Calculated properties

In the lab, As2Te3 (C2/m) shows a band gap of 1.0 eV (monoclinic, 0 K). alpha-arsenic(III) telluride (space group C2/m) was studied in HSEsol, where its calculated band-gap energy equals 0.73 eV. In the lab, RuAs2 (Pnnm) shows a band gap of 0.8 eV. Within PBEsol, marcasite-type ruthenium diarsenide is found to have a calculated band-gap energy of 0.44 eV. hexagonal lanthanum oxysulphide (r2SCAN-optimized structure) was studied in G₀W₀@HSE06, where its calculated band-gap energy equals 4.85 eV. Experimentally, CaAlSiN3 (orthorhombic, Cmc21) has a band gap of 4.91 eV. Within LC-ωPBE, CaAlSiN3 (space group Cc) (on the r2SCAN structure) is found to have a calculated band-gap energy of 10.07 eV. red bronze KMo₃O₉ (space group C2/m) (lattice parameters and atomic positions from r2SCAN+U) was studied in r2SCAN0, where its calculated band-gap energy equals 1.81 eV. In experiments on GaN (P63mc), the band gap is 3.51 eV (wurtzite, 2 K). α-gallium mononitride (r2SCAN-optimized structure) was studied in B3LYP, where its calculated band-gap energy equals 3.61 eV. Experimentally, CsGdZnTe3 (Cmcm) has an optical gap of 2.13 eV (at an unstated temperature, by optical absorption, on a single crystal). Within r2SCANh, CsGdZnTe₃ (space group Cmcm) (r2SCAN+rVV10 optimized structure) is found to have a calculated band-gap energy of 2.26 eV. K₄Nb₂S₁₁ (space group Pca2₁) (r2SCAN+rVV10 optimized structure) was studied in PBE0, where its calculated band-gap energy equals 3.01 eV. When GeO2 (P3121) is measured, the band gap is 6.6 eV (hexagonal, quartz type). alpha-quartz germanium oxide (space group P3₁21) was studied in revTPSS, where its calculated band-gap energy equals 3.42 eV. As measured, Ag2WO4 (Fd-3m) has a band gap of 3.21 eV (powder, diffuse reflectance). Within HSE06, cubic silver tungsten oxide (r2SCAN-optimized structure) is found to have a calculated band-gap energy of 3.31 eV. Experimentally, LaBr3 (P63/m) has a band gap of 5.3 eV. hexagonal LaBr3 (space group P63/m) (on the r2SCAN+rVV10 structure) was studied in DD-RSH-CAM with spin-orbit coupling, where its calculated band-gap energy equals 5.44 eV. ZrTe₃O₈ (space group Ia-3) was studied in PBE, where its calculated band-gap energy equals 3.75 eV. In the lab, BeSe (F-43m) shows a band gap of 4.3 eV (adamantine, 300 K). Within G₀W₀@HSE06, zinc-blende beryllium selenide (space group F-43m) (r2SCAN-optimized structure) is found to have a calculated band-gap energy of 4.42 eV. Within TASK, ScSI (space group Pmmn) (r2SCAN+rVV10 optimized structure) is found to have a calculated band-gap energy of 2.47 eV. In experiments on SrBi2Nb2O9 (Cmc21), the band gap is 3.43 eV (powder, UV-visible absorption edge). Within PBE0, SrBi₂Nb₂O₉ (strontium bismuth niobium oxide) (space group Cmc2₁) is found to have a calculated band-gap energy of 4.52 eV. In the lab, Cs2ZnSn3Se8 (P212121) shows a band gap of 2.12 eV (orthorhombic). Within G₀W₀@r2SCAN, Cs₂ZnSn₃Se₈ (space group P2₁2₁2₁) (r2SCAN+rVV10 optimized structure) is found to have a calculated band-gap energy of 2.47 eV. When Sr2MgSi2O7 (P-421m) is measured, the optical gap is 7.29 eV (powder, 10 K, host exciton peak in synchrotron VUV excitation spectrum). Within HLE17, Sr-åkermanite (distrontium magnesium disilicate) (space group P-42₁m) (r2SCAN-optimized structure) is found to have a calculated band-gap energy of 6.11 eV. In the lab, TlI (Cmcm) shows a band gap of 2.87 eV (single crystal, 2 K, polarised reflectance). Within PBE+D3, cubic thallous iodide is found to have a calculated band-gap energy of 1.60 eV. In the lab, Dy2O3 (Ia-3) shows a band gap of 5.0 eV. Within PBE0, Dy2O3 (space group Ia-3) (on the r2SCAN structure) (remark: 4f levels left out) is found to have a calculated band-gap energy of 6.20 eV. As measured, AuTeI (P21/c) has an optical gap of 0.9 eV (approximate value, spectral reflectance). AuTeI (space group P2₁/c) (r2SCAN+rVV10 optimized structure) was studied in DD-RSH-CAM with spin-orbit coupling, where its calculated band-gap energy equals 1.17 eV. Within r2SCAN+D4, siderite (iron(II) carbonate) is found to have a calculated band-gap energy of 1.01 eV. As measured, BaCu2GeS4 (P3121) has a band gap of 2.47 eV (powder). Within r2SCAN0, BaCu₂GeS₄ (space group P3₁21) (r2SCAN-optimized structure) is found to have a calculated band-gap energy of 3.27 eV. Within r2SCAN0, BaEr₂ZnO₅ (space group Pnma) (remark: 4f levels left out) is found to have a calculated band-gap energy of 5.83 eV. Measurements on NaF (Fm-3m) find a band gap of 11.6 eV (NaCl structure). rock-salt NaF (space group Fm-3m) (on the r2SCAN structure) was studied in B3LYP, where its calculated band-gap energy equals 8.85 eV.